DFT results

| formula | symmetry | case | functional | remark | volume [Å³ per atom] | lab value |
|---|---|---|---|---|---|---|
| ordered Ga0.5Al0.5As | Cm | - | LDA | - | 22.3 | - |
| CoNiSi2 | Pmc21 | 6 GPa | GFN1-xTB (tight binding) | - | 12.4 | - |
| Co3S4 | Fd-3m | - | MACE-MPA-0 (machine-learned potential) | - | 14.3 | volume = 14.84 Å³/atom (diffraction) |
| Li2CuSn | F-43m | - | PET-OMat-S (machine-learned potential) | - | 15.6 | volume = 15.49 Å³/atom (diffraction) |
| NiPS3 | C2/m | -1% (001) biaxial strain | r²SCAN+rVV10 | - | 18.1 | - |
| TiCo2Al | P4/mmm | -4.5% uniaxial strain along [001] | PBEsol | - | 11.7 | - |
| TaGe3 | Pm-3n | - | PET-OMat-S (machine-learned potential) | - | 17.2 | - |
| LiAu2 | P-3m1 | +1.2% (0001) biaxial strain | SevenNet-l3i5 (machine-learned potential) | - | 17.0 | - |
| cubic NiRh2O4 | - | - | r2SCAN | not the ground state | 10.9 | - |
| ordered Ga0.5In1.5O3 | R3 | - | PBE | - | 12.4 | - |
| Sn3BrI5 | P3m1 | - | rVV10 | - | 40.4 | - |
| ordered Al0.5Ga0.5N | P3m1 | - | PBE | - | 11.2 | - |
| ordered Sn0.25Si0.75 | Fmm2 | - | GFN1-xTB (tight binding) | - | 25.4 | - |
| Nb3Cu | Pm-3m | - | PET-OMat-S (machine-learned potential) | - | 16.9 | - |
| Sn2GeSi | P-4m2 | +1% biaxial strain in the (001) plane | MACE-MPA-0 (machine-learned potential) | - | 28.1 | - |
| GaBP2 | P3m1 | -0.8% (0001) biaxial strain | PBEsol | - | 15.3 | - |